DD-RSH-CAM run on β-GaS (P63/mmc), Ge substituting for S, 1 in 16 (remark: doubtful) finished: calculated widest gap near the Fermi level = 0.997 eV; vs measured: undoped GaS (beta polytype, hexagonal, P63/mmc): band gap 2.59 eV (77 K)
TPSSh run on ThOI2 (R3m, no. 160), neutral missing I atom (v_{I}) (site 2 of 2), supercell size: 28 atoms finished: calculated widest gap near the Fermi level = 1.861 eV, largest spin moment on one atom = 0.084 μB
HSE run on reidite (ZrSiO4) (I41/a, no. 88), substitutional Li on the Si site (Li_{Si}), 1 out of 4 finished: calculated widest gap near the Fermi level = 3.455 eV, calculated gap between filled and empty levels = 0.328 eV, net spin moment of the cell = 3 μB, largest spin moment on one atom = 0.660 μB; vs measured: undoped ZrSiO4 (I41/amd): band gap 7.1 eV (estimate from synchrotron-excited luminescence spectra)
HSE run on AgV2O6 (P-1, no. 2), neutral missing O atom (Va_{O}) (site 3 of 3), supercell size: 36 atoms finished: calculated widest gap near the Fermi level = 1.325 eV, calculated gap between filled and empty levels = 0.159 eV, net spin moment of the cell = 2 μB, largest spin moment on one atom = 0.549 μB
HSE run on thortveitite-type Sc2Ge2O7 (C2/m, no. 12), substitutional Te on the Ge site (Te_{Ge}), 1 out of 6 finished: calculated widest gap near the Fermi level = 4.641 eV, calculated gap between filled and empty levels = 4.641 eV
r²SCAN run on triclinic WCuO4, substitutional In on the Cu site (In_{Cu}), 1 out of 4 (remark: not the ground state) finished: calculated widest gap near the Fermi level = 0.920 eV, calculated gap between filled and empty levels = 0.000 eV; vs measured: undoped WCuO4 (triclinic, wolframite-related, P-1): band gap 2.3 eV (300 K, optical absorption)
LDA run on PdNaPS4 (Fmmm, no. 69), neutral native Pd interstitial (Pd_{i}), supercell size: 28 atoms finished: calculated widest gap near the Fermi level = 1.027 eV, calculated gap between filled and empty levels = 0.104 eV
GGA-PBEsol run on Cr2Tl2BaO8 (R-3m, no. 166) finished: calculated widest gap near the Fermi level = 2.381 eV, calculated gap between filled and empty levels = 2.381 eV
DSH run on ordered Hf0.5Zr0.5S2 (C2/c, no. 15), neutral missing Zr atom (v_{Zr}), supercell size: 36 atoms (remark: doubtful: the moment doesn't fit the electron count, so bands are partly filled on this k-mesh) finished: calculated widest gap near the Fermi level = 1.123 eV, calculated gap between filled and empty levels = 0.000 eV, net spin moment of the cell = 0.750 μB, largest spin moment on one atom = 0.359 μB
r²SCAN run on Al3GaIn2N6 (Pm, no. 6), substitutional B on the Al site (B_{Al}) (site 3 of 3), 1 out of 6 finished: calculated widest gap near the Fermi level = 1.841 eV, calculated gap between filled and empty levels = 1.841 eV
r2SCAN+rVV10 run on trirutile-type Bi2MgO6 finished: calculated widest gap near the Fermi level = 2.051 eV, calculated gap between filled and empty levels = 0.136 eV; vs measured: optical gap 1.8 eV (at an unstated temperature, on a degenerate n-type polycrystal)
HSE run on ScInGa2N4 (C2/m), Cd substituting for Ga, 1 in 8 finished: calculated widest gap near the Fermi level = 2.370 eV, calculated gap between filled and empty levels = 0.000 eV
HSE run on LiSc2BiO6 (R3), Sb substituting for Bi, 14.3% Sb finished: calculated widest gap near the Fermi level = 3.825 eV, calculated gap between filled and empty levels = 3.825 eV
r2SCANh run on Cr2MnSe4 (P-1, no. 2), neutral interstitial H atom (H_{i}), supercell size: 28 atoms finished: calculated widest gap near the Fermi level = 1.097 eV, calculated gap between filled and empty levels = 1.097 eV, net spin moment of the cell = 1 μB, largest spin moment on one atom = 4.352 μB
SCAN run on InAl3P2Sb2 (P3m1), neutral Sb-on-In antisite, 32-atom cell finished: calculated widest gap near the Fermi level = 0.265 eV, calculated gap between filled and empty levels = 0.265 eV
r2SCAN+rVV10 run on FeTl2LiF6 (Fm-3m, no. 225), neutral missing F atom (v_{F}), supercell size: 40 atoms (remark: doubtful: the run may have ended in a false, metastable or unconverged electronic or spin state) finished: calculated widest gap near the Fermi level = 2.189 eV, calculated gap between filled and empty levels = 0.000 eV
GGA-PBEsol run on SnCaK2O4 (P2/m, no. 10), neutral missing K atom (v_{K}) (site 1 of 2), supercell size: 32 atoms (remark: doubtful: the moment doesn't fit the electron count, so bands are partly filled on this k-mesh) finished: calculated widest gap near the Fermi level = 2.258 eV, calculated gap between filled and empty levels = 0.000 eV
CAM-B3LYP run on Sn2PbBaO6 (Pmm2, no. 25) finished: calculated widest gap near the Fermi level = 5.637 eV, calculated gap between filled and empty levels = 5.637 eV
PBE0-1/3 run on TiFe2O5 (C2/c, no. 15) finished: calculated widest gap near the Fermi level = 5.312 eV, calculated gap between filled and empty levels = 5.312 eV, largest spin moment on one atom = 4.113 μB; vs measured: TiFe2O5 (Cmcm): band gap 2.1 eV
HSE run on GaIn2N3 (P-4m2, no. 115) finished: calculated widest gap near the Fermi level = 1.010 eV, calculated gap between filled and empty levels = 1.010 eV
r²SCAN run on CrCaF6 (R-3, no. 148), substitutional Zn on the Ca site (Zn_{Ca}), 1 out of 4 (remark: doubtful) finished: calculated widest gap near the Fermi level = 1.216 eV
HSE run on BiCu2KCl6 (P-1, no. 2) finished: calculated widest gap near the Fermi level = 3.455 eV, calculated gap between filled and empty levels = 3.455 eV
HSE run on ZnO (P3m1, no. 156), neutral native O interstitial (O_{i}), supercell size: 30 atoms finished: calculated widest gap near the Fermi level = 2.496 eV, calculated gap between filled and empty levels = 2.496 eV; vs measured: undoped ZnO (hexagonal): band gap 3.2 eV (300 K, direct)
HSEsol run on perovskite YGaO3 (Pnma), C substituting for O (4-fold site), 1 in 24 finished: calculated widest gap near the Fermi level = 2.416 eV, calculated gap between filled and empty levels = 2.416 eV, net spin moment of the cell = 2 μB